Q: What does PBEsol give for a (112̄0) slab of rhombohedral InGaZnO₄ (R3m) (8.4-Å-thick slab)?
A: The conduction band minimum below the vacuum level is 4.97 eV.

Q: What does PBE give for Sn (I41/amd)?
A: The cell volume per atom is 36.8 Å3/atom.
When Sn (I4/mmm) is measured, the volume is 29.51 Å³/atom (diffraction).

Task: estimate the SevenNet-0 (machine-learned potential) result for orthorhombic YThNi₄B₄C₂ (Cmmm).
Answer: bulk modulus B 199 GPa

Task: estimate the LDA result for a (112̄0) slab of hexagonal MoP (P6̄m2) (6.5-Å-thick slab).
Answer: work function Φ 4.84 eV

Q: What does PET-MAD-S 1.6+D3(BJ) (machine-learned potential) give for monoclinic ZrSn₃Se₇S (Cm)?
A: The GH is 18.94 GPa, the aggregate Young's modulus Y (VRH) is 48.04 GPa, the highest Γ-point phonon frequency of the simulation cell is 304.4 1/cm, the mixing energy relative to ZrSn₃Se₈ and ZrSn₃S₈ in the P3̄m1 structure is -1.881 meV atom⁻¹ and the Voigt-Reuss-Hill Poisson ratio ν_VRH is 0.268.

Q: What does r²SCAN give for substitutional Zn on the Ga site (Zn_Ga) in trigonal GaAlB₂N₄ (P3m1) (substituted fraction x = 1/4)?
A: The theoretical HOMO-LUMO energy gap ΔEHL is 0.000 eV.

Task: estimate the PW91 result for a (101̄0) slab of zincite (ZnO) (5.6-Å-thick slab).
Answer: conduction band minimum below the vacuum level 4.53 eV
Experiment gives it an electron affinity of 4.6 eV ((10-10) face).

Q: What does PBEsol give for hexagonal CaHgAs (P6̄2m)?
A: The density of states within about 0.4 eV of the Fermi energy is 0.385 states/eV per atom.

Q: What does PBE give for a (100) slab of tetragonal YIrCoSi₂ (I4̄m2) (4.0-Å-thick slab)?
A: The γ_surf is 2.00 J/m2.

Q: What does PBE give for a (110) slab of rock-salt InTe (6.7-Å-thick slab)?
A: The work function Φ is 4.46 eV.

Q: What does r²SCAN give for cubic CsPbCl3 (Pm-3m)?
A: The cell volume per atom is 36.5 Å3/atom.
When it is measured, the volume is 35.22 Å³/atom (diffraction).

Task: estimate the PBE result for a (001) slab of cubic Ti₂C (6.5-Å-thick slab).
Answer: work function Φ 3.80 eV

Q: What does PBE give for a (100) slab of orthorhombic HfO₂ (Pca2₁) (7.8-Å-thick slab)?
A: The E_vac − E_VBM is 7.17 eV.

Q: What does PBE0@PBE give for the (010) surface of β-Ga2Se3 (Cc) (5.8 Å film)?
A: The theoretical Eg (direct) is 3.300 eV.
When bulk Ga2Se3 (β, Cc) is measured, the band gap is 1.98 eV (300 K, electrical).

Task: estimate the r2SCAN+rVV10 result for cubic Li₆MnCl₈ (Fm3̄m).
Answer: net magnetic moment μ 0.33 μB per atom

Q: What does PBEsol give for a (100) slab of orthorhombic Hg₅STe₄ (Imm2) (9.1-Å-thick slab)?
A: The average nearest-neighbor distance ⟨dNN⟩ is 2.663 Å, the film thickness measured between the outermost atomic centers is 7.454 Å and the shortest interatomic contact is 2.483 Å.